Computed values

Crystal & Space group & System & experimental value & Functional & Remark & Formation energy per atom [eV atom⁻¹] \\
\hline
ThAu & Cmcm & - & - & LAK & - & -0.68 \\
GdCoGeSi₂ & Cmmm & - & - & PBE+U & - & -0.57 \\
HfGeO₄ & P2₁/c & - & - & LAK & doubtful: it includes the strain energy of another functional's geometry & -2.85 \\
Cd₃SSeTe & Cm & - & - & PET-OMAD-S+D3(BJ) (machine-learned potential) & - & -0.45 \\
Tb₄Ni₁₃C₄ & Cmmm & - & - & PBE & - & -0.34 \\
EuFeCo₃C & P6/mmm & - & - & PBE+U & - & 0.04 \\
B₄PAsSb₂ & Cm & - & - & PET-OMAD-S (machine-learned potential) & - & 0.13 \\
Ru2GeSi & P21/m & - & - & MACE-MPA-0 (machine-learned potential) & - & -0.44 \\
PbHfO₃ & P4mm & - & - & PBEsol & - & -2.65 \\
SbNbAs₂F₂ & P6̄m2 & - & - & rev-vdW-DF2 & - & -0.75 \\
Pb₂BiTaO₆ & R3̄ & - & - & LDA & doubtful: it includes the strain energy of another functional's geometry & -2.02 \\
CuZr & Cm & - & - & r2SCAN & - & -0.15 \\
Mo₂MnB₂ & P4/mbm & - & - & PBEsol & not the ground state & -0.51 \\
Li2Zn2InSb & R3m & - & - & LDA & - & -0.21 \\
ordered In₀.₅Ga₀.₅P & P3m1 & ordered P3m1 structure with 38% unlike-atom pairs & - & PET-MAD-S 1.6 (machine-learned potential) & - & -0.40 \\
RbAu₃Se₂ & P3̄m1 & - & - & MACE-MPA-0 (machine-learned potential) & - & -0.45 \\
Hf3VO8 & P-4m2 & - & - & PBE & - & -3.03 \\
Nb₃CN₂ & C2/m & - & - & PET-MAD-S 1.6 (machine-learned potential) & - & -1.03 \\
In₆S₇ & P2₁/m & - & - & r2SCAN & - & -0.73 \\
spinel CdAl₂O₄ & - & - & formation enthalpy -1917 kJ/mol (298 K, Kubaschewski's thermochemical tables) & PBEsol+D3(BJ) & doubtful: it includes the strain energy of another functional's geometry & -2.52 \\
HfZrN2 & P4/nmm & - & - & PBEsol & doubtful: it includes the strain energy of another functional's geometry & -1.96 \\
Pt2Si & P-62m & - & Pt2Si (I4/mmm): formation enthalpy -190 kJ/mol (298.15 K, calorimetry) & PBEsol & - & -0.67 \\
HfSnO₄ & P4̄m2 & - & - & LDA & - & -2.90 \\
WTa5 & P2/m & - & - & MACE-MPA-0 (machine-learned potential) & - & -0.02 \\
V₃Nb₃Si₂ & R32 & - & - & r2SCAN & doubtful: it includes the strain energy of another functional's geometry & -0.38 \\
Ti2Pt2SSe7 & P3m1 & - & - & optB86b-vdW & doubtful: it includes the strain energy of another functional's geometry & -0.77 \\
ScTaO₄ & Cmc2₁ & - & - & r2SCAN & - & -3.36 \\
ordered In₀.₇₅Ga₀.₂₅Te & I4̄2m & - & - & PET-MAD-S 1.6 (machine-learned potential) & - & -0.38 \\
Zn3SSe2 & Imm2 & - & - & SevenNet-l3i5 (machine-learned potential) & - & -0.75 \\
Mo6MnSe8 & R-3 & - & - & PBEsol & - & -0.49 \\
La2TiRuO6 & P4/mmm & - & - & r2SCAN & - & -2.93 \\
rhombohedral BiFeO3 & R3c & - & - & LAK & doubtful: it includes the strain energy of another functional's geometry & -1.63 \\